{"compound": "Y2O2(SO4)", "space_group": "C2/c", "method": "r2SCAN+rVV10", "volume [Å³/atom]": 11.6}
{"compound": "Sr3AlHO4", "space_group": "I4/mcm", "method": "PBEsol ΔSCF, scaled to measurement", "estimated energy of Ce³⁺'s lowest 4f-5d absorption [eV]": 3.09}